DFT results

* monoclinic BeAlSiPN2 (Cc): PET-OMat-S+D3(BJ) (machine-learned potential) formation energy -0.90 eV atom⁻¹
* monoclinic Hg2Sn2BiAs3 (C2): PET-OMAD-S (machine-learned potential) formation energy 0.05 eV atom⁻¹
* trigonal ordered Ta0.5Nb0.5S (P-31m): PET-OMat-S (machine-learned potential) formation energy -0.80 eV atom⁻¹
* rhombohedral BaAu3 (R-3m): DFT-r2SCAN formation energy -0.61 eV atom⁻¹
* tetragonal Sn4Pb2SiC (I-4): MS2 (remark: doubtful: it includes the strain energy of another functional's geometry) formation energy 0.45 eV atom⁻¹
* monoclinic ordered Mg0.5Zn0.5SiAs2 (Pc): DFT-r2SCAN formation energy -0.34 eV atom⁻¹
* trigonal Ti3S3SeTe2 (P31m): rVV10 formation energy -1.13 eV atom⁻¹
* In7NAs6 (R3): PET-OMat-S (machine-learned potential) formation energy -0.15 eV atom⁻¹
* rhombohedral Mg2AlNbO6 (R3): DFT-PBEsol formation energy -2.84 eV atom⁻¹
* orthorhombic AlInGa4PAs5 (Pmm2): DFT-HSE06 formation energy -0.47 eV atom⁻¹
* rhombohedral RbVCl6 (R-3): DFT (LDA) formation energy -1.53 eV atom⁻¹
* tetragonal PtAg8 (I4/mmm): r2SCAN+rVV10 formation energy -0.02 eV atom⁻¹
* PbGe7 (I-42m): DFT-PBEsol formation energy 0.10 eV atom⁻¹
* tetragonal HfTaCu (P4/nmm): MS-PBEl formation energy -0.09 eV atom⁻¹
* tetragonal SrLi2PtPb (I4mm): DFT (LDA) (remark: doubtful: it includes the strain energy of another functional's geometry) formation energy -0.45 eV atom⁻¹
* Ga2AlN2P (P3m1): DFT-PBEsol formation energy -0.53 eV atom⁻¹
* hexagonal ordered Ti3Ge0.5Si0.5 (P-6m2): DFT-HSE06 formation energy -0.46 eV atom⁻¹
* hexagonal TiNbAl (P63/mmc): MACE-MPA-0 (machine-learned potential) formation energy -0.32 eV atom⁻¹
* orthorhombic Ta4C3Si (Pmm2): optB88-vdW formation energy -0.12 eV atom⁻¹
* monoclinic CaBiS2Br (C2/m): r2SCAN+D3(BJ) formation energy -1.52 eV atom⁻¹
* cubic ZrAgZn2 (Fm-3m): DFT-PBEsol formation energy -0.20 eV atom⁻¹
* orthorhombic TiV2Ru (Immm): AM05 formation energy -0.35 eV atom⁻¹
* CaPtLi2 (P4/mmm): DFT-HSE06 formation energy -0.40 eV atom⁻¹
* CuAu-ordered GaAlN2 (P-4m2): DFT-PBEsol formation energy -1.06 eV atom⁻¹
* trigonal EuMn2P2 (P-3m1): DFT-HSE06 (remark: doubtful) formation energy -0.90 eV atom⁻¹
* trigonal InAl5P4As2 (P3m1): MS0 formation energy -0.65 eV atom⁻¹
* tetragonal CaAl2Se4 (I-4): DFT (LDA) (remark: doubtful: it includes the strain energy of another functional's geometry) formation energy -1.15 eV atom⁻¹
* tetragonal HfGe5N8 (I-4): DFT-PBEsol formation energy -0.29 eV atom⁻¹
* tetragonal Na2SrSbH (P4/mmm): PET-MAD-S 1.6 (machine-learned potential) formation energy -0.71 eV atom⁻¹
* orthorhombic La2Cu3Si (Pmm2): SevenNet-l3i5 (machine-learned potential) formation energy -0.39 eV atom⁻¹
* IrGe (Pnma): DFT-PBEsol formation energy -0.33 eV atom⁻¹; vs observed: formation enthalpy -0.343 eV per atom (by direct synthesis calorimetry)
* cubic La2CuSi (Fm-3m): DFT-r2SCAN formation energy -0.40 eV atom⁻¹